| Formula | Space group | Method | Calculated bandgap [eV] | experimental value |
|---|---|---|---|---|
| MgSb2O6 | Cmmm, orthorhombic | HSE06 | 2.16 | MgSb2O6 (P42/mnm): optical gap 4.3 eV (powder, optical) |